Calculated properties

Task: estimate the PET-OMat-S (machine-learned potential) result for half-Heusler BiPtLa.
Answer: mean atomic volume 28.2 A^3/atom

Task: estimate the DFT-r2SCAN result for Cs2AgAuO2 in Amm2 (2 + 2 superlattice).
Answer: mean atomic volume 30.3 A^3/atom

Q: What does PET-OMat-S (machine-learned potential) give for Al2Cr2MoNbC2 in P3m1, trigonal (1/1 superlattice)?
A: The mean atomic volume is 12.7 A^3/atom.

Q: What does SevenNet-0 (machine-learned potential) give for Sr2ZrTiO6 in P4/mmm (1 + 1 superlattice)?
A: The mean atomic volume is 13.6 A^3/atom.

Q: What does DFT-PBEsol give for LiGaS2 in P-3m1?
A: The mean atomic volume is 16.3 A^3/atom.
In experiments on LiGaS2 (Pna21), the volume is 20.01 Å³/atom (diffraction).

Q: What does MACE-MPA-0 (machine-learned potential) give for Ni2Co2SiGe3 in Pm, monoclinic (1/1 superlattice)?
A: The mean atomic volume is 13.0 A^3/atom.

Q: What does DFT-r2SCAN give for TaVCN in P3m1?
A: The mean atomic volume is 10.1 A^3/atom.

Q: What does MACE-MPA-0 (machine-learned potential) give for AlGaN2 in P3m1, trigonal?
A: The mean atomic volume is 11.2 A^3/atom.

Q: What does GFN1-xTB (tight binding) give for MoNbSe2S2 in P3m1, trigonal (2/2 superlattice)?
A: The mean atomic volume is 17.9 A^3/atom.

Q: What does PBE+D4 give for Ba6PNBi2 in P-6m2, hexagonal (2/2 superlattice)?
A: The mean atomic volume is 38.4 A^3/atom.

Q: What does DFT-PBE give for Hf2CN in P4/mmm (3 + 3 superlattice)?
A: The mean atomic volume is 12.1 A^3/atom.

Task: estimate the DFT-PBEsol result for hexagonal NiMnSi.
Answer: mean atomic volume 11.1 A^3/atom